Simulation summary

DFT (PBEsol) gives rhombohedral Cd3Hg2Se5 (space group R3m, no. 160) a formation enthalpy of -0.4 eV per atom. MACE-MPA-0 (machine-learned potential) predicts that cubic SrMgLa2 (space group Fm-3m, no. 225) has a G_Hill of 5.11 GPa, an E_VRH of 14.15 GPa, an elastic stiffness coefficient c11 of 20.89 GPa, an elastic stiffness coefficient c12 of 20.45 GPa, an elastic stiffness coefficient c44 of 15.98 GPa and a Poisson's ratio (Voigt–Reuss–Hill average) of 0.386. HSE06+D3(BJ) gives monoclinic ZrVS4 (space group Cm, no. 8) a minimum optical phonon frequency ω_min at the Γ point (imaginary modes negative) of 88.99 cm-1. PET-OMat-S (machine-learned potential) gives monoclinic ScAlPAs (space group Cm, no. 8) a formation enthalpy of -0.7 eV per atom. HSE06 hybrid DFT gives hexagonal TaNi5 (space group P-62m, no. 189) a B0 of 231 GPa. DFT (PBEsol) predicts that tetragonal WRu3Al2 (space group P4/mmm, no. 123) ((100) in-plane biaxial strain of -2%) has an electronic DOS in a window of about ±0.2 eV centered on the Fermi energy of 0.500 states/eV per atom and a mean in-plane stress σ∥ (positive = tensile) of -7.324 GPa. HSE06 hybrid DFT gives trigonal Ge3SeTe2 (space group P3m1, no. 156) a computed energy band gap of 0.8 eV. r2SCAN meta-GGA gives triclinic AgZnVSO3 (space group P1, no. 1) a cell volume per atom of 17 Å³/atom. HSE06 hybrid DFT predicts that tetragonal Ta2V (space group P4/nmm, no. 129) (in the Ta2Mo lattice) (remark: without LO-TO splitting) has a highest phonon wavenumber at q = 0 (without LO–TO splitting) of 239 cm-1. r2SCAN meta-GGA predicts that hexagonal BaRh3B2 (space group P6/mmm, no. 191) ((0001) in-plane biaxial strain of +2%) has an electronic DOS in a window of about ±0.2 eV centered on the Fermi energy of 0.275 states/eV per atom, a strain energy of 13.20 meV atom⁻¹ and a mean in-plane stress σ∥ (positive = tensile) of 7.381 GPa. PET-OMAD-S (machine-learned potential) gives BaGa3In (space group I4mm) an elastic stiffness coefficient c44 of 10.65 GPa, a Poisson's ratio (Voigt–Reuss–Hill average) of 0.363, a longitudinal sound speed in the polycrystalline material of 3.159 km/s, a polycrystalline transverse sound velocity of 1.466 km/s and a Debye temperature from elastic constants of 170.8 K. r2SCAN meta-GGA predicts that zinc-blende SiGe has a cell volume per atom of 21 Å³/atom. MS-B86bl gives rhombohedral PbHfO3 (space group R3m, no. 160) a cell volume per atom of 14 Å³/atom. Experiment gives PbHfO3 (Pbam) a volume of 14.10 Å³/atom (100 K, diffraction). HSE06 hybrid DFT predicts that VWTi2Si4 (space group Pmm2) has a computed energy band gap of 0.0 eV. r2SCAN meta-GGA gives monoclinic SnHfSi2O7 (space group C2, no. 5) a formation enthalpy of -2.9 eV per atom. DFT (PBEsol) gives rhombohedral SrWO4 (space group R-3m, no. 166) a formation enthalpy of -2.4 eV per atom. Measurements on SrWO4 (I41/a) find a formation enthalpy of -393 kcal/mol (298 K). DFT-LDA predicts that monoclinic Ag3Co3SeS5 (space group Cm, no. 8) (remark: doubtful: the gap is so narrow that the bands may be crossed or inverted) has a computed energy band gap of 0.0 eV. PET-OMat-S (machine-learned potential) gives rhombohedral Hg2Zn4S5Se (space group R3m, no. 160) (+2% (0001) biaxial strain, out-of-plane dimension fixed) (remark: without LO-TO splitting) a highest phonon wavenumber at q = 0 (without LO–TO splitting) of 305 cm-1. PET-OMat-S (machine-learned potential) predicts that rhombohedral ZnBiAsSe (space group R3m, no. 160) has a cell volume per atom of 31 Å³/atom. PET-OMat-S (machine-learned potential) gives monoclinic PdAuZn (space group Cm, no. 8) ((001) in-plane biaxial strain of -1.5%) a strain energy of 3.934 meV atom⁻¹ and a mean in-plane stress σ∥ (positive = tensile) of -2.625 GPa. r2SCAN meta-GGA predicts that hexagonal LaZn2Ga3 (space group P6/mmm, no. 191) has a formation enthalpy of -0.4 eV per atom. r2SCAN meta-GGA gives orthorhombic CaCu (space group Cmcm, no. 63) a cell volume per atom of 24 Å³/atom. DFT (PBEsol) predicts that tetragonal MgLaPd2Ge (space group I-4m2, no. 119) has an electrical resistivity at 300 K of 61 μΩ·cm. N12 gives trigonal HfW4Se10 (space group P-3m1, no. 164) (remark: doubtful: it includes the strain energy of another functional's geometry) a formation enthalpy of -0.5 eV per atom. HISS predicts that monoclinic Ca6Si2SO (space group C2/m, no. 12) has a cell volume per atom of 24 Å³/atom. HSE06 hybrid DFT predicts that rhombohedral Ba3In4O9 (space group R-3, no. 148) has a computed lowest direct band-gap energy E_dir of 3.085 eV. r2SCAN+D3(BJ)-ATM predicts that tetragonal Ti5TaAu2 (space group P-4m2, no. 115) has a cell volume per atom of 16 Å³/atom. r2SCAN meta-GGA predicts that Ta4GeSi7 (space group P4mm) has a basal-plane resistivity due to electron-phonon scattering at 300 K of 9.468 μΩ·cm, a phonon contribution to the c-axis resistivity at 300 K of 13.02 μΩ·cm, an electron-phonon coupling constant λ of 0.306 and an electron mean free path at 300 K of 13.25 nm. r2SCAN+rVV10 gives tetragonal Ba3SnO4 (space group I4/mmm, no. 139) an electronic DOS in a window of about ±0.2 eV centered on the Fermi energy of 0.164 states/eV per atom. r2SCAN meta-GGA gives Ag2AlF5 (space group Immm) a total (electronic + ionic) dielectric constant of 7. r2SCAN+SOC gives rhombohedral In4BAs4Sb (space group R3m, no. 160) (under an applied pressure of 3 GPa) a computed energy band gap of 0.0 eV. HISS predicts that orthorhombic In4GaP3Sb2 (space group Imm2, no. 44) has a computed energy band gap of 0.7 eV.